Within PBE+D3(BJ), In substituting for Mo in WMoS4 [P-6m2] (1 in 4) is found to have a ΔE_sub of 5.6 eV.
An isolated sheet of graphite (carbon) [P63/mmc] (N = 3 layers) was studied in HSE06, where its work function Φ equals 4.3 eV. In experiments on C (graphene, P63/mmc), the work function is 4.46 eV (monolayer, threshold X-PEEM).
ordered Ga0.4In0.2Al0.4N [Cm] was studied in r2SCAN (remark: doubtful), where its electron effective mass m* equals 0.32 m_0.
Within PBE+D3, an isolated sheet of ordered GaSe0.5S0.5 [P3m1] (N = 3 layers) is found to have a calculated smallest direct gap of 1.384 eV.